First-principles data

formula  symmetry  system  functional  remark  result  observed
B2 ZnAu  -  -  SCAN  -  DOS within ~0.2 eV of EF 0.221 states/eV per atom; mean magnitude of the group velocity on the Fermi surface 15.40 10⁵ m/s  -
Ga4P2AsSb  R3m  on the lattice of In4P2AsSb  DFT (PBE)  -  bulk elastic modulus 16 GPa  -
Rb4HCl3  P4/mmm  -1% biaxial strain in the (100) plane  DFT (PBEsol)  -  calculated VBM–CBM gap 3.15 eV  -
Na2O  Pn-3m  -  SevenNet-0 (machine-learned potential)  without LO-TO splitting  highest Γ-point phonon frequency 448 cm-1  -
2H delafossite CuGaO2  -  -  DFT (PBEsol)  without LO-TO splitting  highest Γ-point phonon frequency 749 cm-1  CuGaO2 (rhombohedral delafossite, R-3m): highest zone-centre phonon = 729 cm⁻¹ (Raman spectroscopy)
MoHfN2  P-3m1  biaxially strained by -0.8% in the (10-10) plane  PET-OMat-S (machine-learned potential)  -  average volume per atom 10.9 Å3/atom  -
Al6Zr10O  P-31m  biaxially strained by -1.2% in the (11-20) plane  DFT (PBE)  doubtful  strain energy 3.064 meV/atom  -
Hf2LaNaO6  Pmm2  -  DFT (PBE)  doubtful  mh* (harmonic average over directions) 1.609 m0  -
NiRu  P4/mmm  -  revPBE  -  average volume per atom 12.6 Å3/atom  -
α-cesium chloride  -  biaxially strained by -0.75% in the (111) plane  r2SCAN meta-GGA  -  average volume per atom 35.1 Å3/atom  unstrained CsCl (Pm-3m): volume = 34.84 Å³/atom (diffraction)
fluorite-type nickel disilicide  -  under uniaxial strain of +2.4% in the [001] direction  PET-OMat-S (machine-learned potential)  -  lowest zone-centre optic mode frequency (negative when imaginary) 269.8 cm-1  -
LuAgS2  I41/amd  -  DFT (PBEsol)  -  mh* (harmonic average over directions) 0.451 m0  -
TaCu2KSe4  Ama2  biaxially strained by +1% in the (010) plane  r2SCAN meta-GGA  -  strain energy 0.681 meV/atom; ⟨σ∥⟩ (tension positive) 0.514 GPa  -
hcp Hf  P63/mmc  -  r2SCAN meta-GGA  -  DOS within ~0.2 eV of EF 0.672 states/eV per atom  -
AlLi2  Cmcm  -  PW91  -  average volume per atom 16.6 Å3/atom  -
silica  I41/amd  -  MACE-MPA-0 (machine-learned potential)  -  structural energy difference relative to the C2221 form 264.8 meV/atom  -
SrAl2HfO6  R32  -  RPBE  -  calculated VBM–CBM gap 3.64 eV  -
Cu2HgSiS4  I-4  -  DFT (PBE)  -  mass density 5.056 g cm⁻³; mean nearest-neighbour (NN) spacing 2.264 Å; cell parameter a 5.412 Å; unit cell dimension c 10.85 Å; ⟨d⟩ from the S site to its 4 NNs 2.354 Å  Cu2HgSiS4 (wurtz-stannite, Pmn21): density = 5.218 g/cm³ (300 K, X-ray)
aluminum oxychloride  Pmmn  -  optB88-vdW  -  bulk elastic modulus 53 GPa  -
Pb2SnTi3O9  P-3m1  -  SevenNet-0 (machine-learned potential)  -  elastic stiffness coefficient c44 81.43 GPa; polycrystalline Poisson's ratio ν (Hill average) 0.292; longitudinal sound velocity vl (polycrystalline) 6.210 km s⁻¹; vt (polycrystal) 3.364 km s⁻¹; elastic-constant Debye temperature TD 481.9 K  -
HfW  Pm-3m  -  DFT-LDA  without LO-TO splitting  highest Γ-point phonon frequency 161 cm-1  -
Al2GaInO6  R3  biaxially strained by -3.6% in the (0001) plane  DFT-LDA  -  average volume per atom 9.0 Å3/atom  -
HfTiSi2O8  I-4m2  -  DFT (PBE)  -  me* 3.27 m0  -
GaIn2AlAs4  P-42m  under uniaxial strain of -0.8% in the [001] direction  DFT (PBEsol)  -  calculated direct gap Eg,dir 0.265 eV  -